First-principles data

Calculations on Ag2TaPO6 (#2) with DFT (PBEsol) yield a transverse elastic wave velocity in the polycrystal of 2.002 km s⁻¹ and a Θ_D (elastic) of 280.5 K.

With r2SCAN meta-GGA, we obtain for Mn2FeAl (#123) (remark: doubtful: it relaxed to a cell whose proportions differ from the given one's by over 8%) an E_form of -0.15 eV atom⁻¹.

With r2SCAN meta-GGA, we obtain for ordered In0.25Al0.75P0.75As0.25 (#25) (biaxially strained by +1.5% in the (001) plane) a static dielectric constant ε_0 of 10.5.

Calculations on HfSnS2Se2 (#8) with rVV10 (remark: without LO-TO splitting) yield a top zone-centre optical mode of 301 cm⁻¹.

With r2SCAN meta-GGA, we obtain for MnRuZn4 (#123) (remark: doubtful: it relaxed to a cell whose proportions differ from the given one's by over 8%) a density of states N(E) averaged over approximately E_F ± 0.2 eV of 0.521 states/eV per atom, a spin polarization near the Fermi level of -27.30 %, a modulus of rigidity (Hill average) of 44.32 GPa, an E_VRH of 117.3 GPa, a C11 of 127.0 GPa and a C12 of 98.76 GPa.

With optB88-vdW, we obtain for Sn2PtSSe5 (#156) an E_form of -0.37 eV atom⁻¹.

Calculations on Ti4Mg3 (#191) with PET-MAD-S 1.6 (machine-learned potential) yield an average volume per atom of 18.6 Å3/atom.

With DFT (PBEsol), we obtain for ordered In0.2Ga0.2Al0.6N (#160) a lowest zone-centre optic mode frequency (negative when imaginary) of 72.50 cm⁻¹.

Calculations on FeRuRhGe (F-43m) with MACE-MPA-0 (machine-learned potential) yield a lowest zone-centre optic mode frequency (negative when imaginary) of 179.6 cm⁻¹.

Calculations on Au2ZnSiS2Se2 (C2) with r2SCAN+SOC yield an E_form of -0.35 eV atom⁻¹.

Calculations on InSbSe3 (#36) (uniaxial [100] strain of -3%) with r2SCAN+D3(BJ) yield a theoretical smallest direct gap of 1.294 eV. Experimentally, unstrained InSbSe3 (Pnma) has a band gap of 0.92 eV (optical measurement).

With rev-vdW-DF2, we obtain for TaW3 (Immm) an average volume per atom of 16.3 Å3/atom.

Calculations on BeMn2O3 (#44) with PET-OMat-S (machine-learned potential) (remark: not the ground state; without LO-TO splitting) yield a top zone-centre optical mode of 712 cm⁻¹.

With r2SCAN meta-GGA, we obtain for Sc2Ir3Zn (P-3m1) a ρλ figure of merit for c-axis transport of 12.00 10⁻¹⁶ Ω m².

With r2SCAN meta-GGA, we obtain for sodium tetrathioantimonate (#215) a density ρ of 2.313 g/cc, a ⟨d_NN⟩ of 2.503 Å, a cell parameter a of 6.118 Å and an average of the 4 shortest interatomic distances from the Na site of 2.765 Å.

Calculations on Cu2MnGeSe3Te (#8) with HSEsol yield an average volume per atom of 23.2 Å3/atom.

Calculations on NiLi7 (Fm-3m) with PET-OMat-S (machine-learned potential) yield a bulk elastic modulus of 27 GPa.

With r2SCAN meta-GGA, we obtain for BaAg2Sn2 (#139) (biaxially strained by +1.5% in the (100) plane) an average volume per atom of 27.6 Å3/atom. Experimentally, unstrained BaAg2Sn2 (I4/mmm) has a volume of 26.26 Å³/atom (diffraction).

Calculations on ordered In0.25Al0.5Ga0.25P0.5Sb0.5 (#6) (in the InAl2GaAs2Sb2 lattice) with PET-OMAD-S (machine-learned potential) yield a lowest zone-centre optic mode frequency (negative when imaginary) of 50.29 cm⁻¹.

With DFT-LDA, we obtain for ordered Al0.25Ga0.75O (#5) an average high-frequency dielectric constant of 4.607 and a n_avg (long-wavelength limit, mean over directions) of 2.147.

Calculations on TiMo5IrAg (#25) with r2SCAN meta-GGA yield a density of states N(E) averaged over approximately E_F ± 0.2 eV of 1.026 states/eV per atom.

With HSE06+D3(BJ), we obtain for In3AlSe6 (Cm) a theoretical smallest direct gap of 1.350 eV and a m_h* (harmonic average over directions) of 0.824 m0.

Calculations on RhAg (#164) (in the RhPd lattice) with DFT-LDA yield a density of states N(E) averaged over approximately E_F ± 0.2 eV of 1.012 states/eV per atom and an average v_F of 3.610 10⁵ m/s.

Calculations on Li2SrSnTe2Se2 (#42) with DFT (PBEsol) yield a conduction-band effective mass of 0.37 m0.

Calculations on LuCuGe (#186) with r2SCAN meta-GGA (remark: doubtful) yield a room-temperature resistivity of 25.7 μΩ-cm.

With r2SCAN meta-GGA, we obtain for LaZrNi2 (#38) a density ρ of 7.465 g/cc, a ⟨d_NN⟩ of 2.710 Å, a cell parameter a of 4.269 Å, a lattice parameter b of 3.471 Å, a unit cell dimension c of 10.43 Å and an average of the 7 shortest interatomic distances from the Zr site of 2.812 Å.

Calculations on ordered Mo0.5W1.5Ta (#123) with optB88-vdW yield a density of states N(E) averaged over approximately E_F ± 0.2 eV of 0.428 states/eV per atom.

With LAK, we obtain for AgCo2Al3 (#123) an average volume per atom of 13.5 Å3/atom.

With rSCAN, we obtain for Al2SiTe (#122) a theoretical energy band gap of 1.27 eV.

With rVV10, we obtain for AsS2 (#4) an average volume per atom of 23.1 Å3/atom.

Calculations on MgAlInSe4 (#74) with HSE06 hybrid DFT yield a m_h* (harmonic average over directions) of 0.659 m0 and an alloy formation enthalpy from the Fd-3m parent compounds MgAl2Se4 and MgIn2Se4 of 14.09 meV per atom.

With GFN1-xTB (tight binding), we obtain for ordered In0.8Al0.2P0.8Sb0.2 (#160) an average volume per atom of 26.4 Å3/atom.